Task: estimate the PBEsol result for orthorhombic Ge$_8$SiC (No. 44) (-3.6% equibiaxial strain in (001)) (remark: without LO-TO splitting).
Answer: top zone-centre optical mode 517 cm⁻¹

Q: What does PET-OMat-S (machine-learned potential) give for trigonal CdZn$_2$Se$_3$ (No. 156) (under an applied pressure of 1.5 GPa) (remark: without LO-TO splitting)?
A: The top zone-centre optical mode is 224 cm⁻¹.

Task: estimate the r2SCAN result for tetragonal Y$_3$Au$_2$In (No. 123) (+2% biaxial strain in (100), no Poisson relaxation) (remark: without LO-TO splitting).
Answer: top zone-centre optical mode 157 cm⁻¹

Q: What does r2SCAN give for Ga4AlSb5 (R3m) (remark: without LO-TO splitting)?
A: The top zone-centre optical mode is 325 cm⁻¹.

Task: estimate the HSE06 result for orthorhombic Zn$_3$Se$_2$Te (No. 44) (remark: without LO-TO splitting).
Answer: top zone-centre optical mode 213 cm⁻¹

Task: estimate the r2SCAN result for 2H-Si$_{0.5}$Ge$_{0.5}$ (strained +2.4% in shear between [11-20] and [0001]) (remark: without LO-TO splitting).
Answer: top zone-centre optical mode 413 cm⁻¹
As measured, Si0.5Ge0.5 (diamond-type random alloy, Fd-3m) has a highest zone-centre phonon of 490 cm⁻¹ (film, 300 K, Raman scattering).

Q: What does PBEsol give for TiCu2Si (P4/mmm) (remark: without LO-TO splitting)?
A: The top zone-centre optical mode is 394 cm⁻¹.

Q: What does r2SCAN give for rhombohedral MgZn$_3$SeTe$_3$ (No. 160) (remark: without LO-TO splitting)?
A: The top zone-centre optical mode is 268 cm⁻¹.

Q: What does HSE06 give for monoclinic Mg$_3$ZnSeTe$_3$ (No. 8) (+0.75% equibiaxial strain in (100)) (remark: without LO-TO splitting)?
A: The top zone-centre optical mode is 286 cm⁻¹.

Q: What does PBEsol give for D019 Mn$_3$Ge (+0.8% equibiaxial strain in (0001)) (remark: without LO-TO splitting)?
A: The top zone-centre optical mode is 313 cm⁻¹.

Q: What does PET-OMat-S (machine-learned potential) give for tetragonal Sc$_2$ZrTiAg$_8$ (No. 139) (remark: without LO-TO splitting)?
A: The top zone-centre optical mode is 224 cm⁻¹.

Task: estimate the r2SCAN result for monoclinic Zn$_5$S$_2$SeTe$_2$ (No. 8) (+2% equibiaxial strain in (001)) (remark: without LO-TO splitting).
Answer: top zone-centre optical mode 303 cm⁻¹

Task: estimate the PBEsol result for tetragonal SrMoSe$_4$ (No. 88) (remark: without LO-TO splitting).
Answer: top zone-centre optical mode 349 cm⁻¹

Task: estimate the PBEsol result for Ba2HfS2Te2 (I4/mmm) (remark: without LO-TO splitting).
Answer: top zone-centre optical mode 330 cm⁻¹

Task: estimate the HSE06+D3(BJ) result for monoclinic ordered Al$_2$Se$_{1.5}$S$_{1.5}$ (No. 8) (remark: without LO-TO splitting).
Answer: top zone-centre optical mode 525 cm⁻¹

Task: estimate the PBEsol result for Au3Ag (Pmm2) (at 4.5 GPa) (remark: without LO-TO splitting).
Answer: top zone-centre optical mode 171 cm⁻¹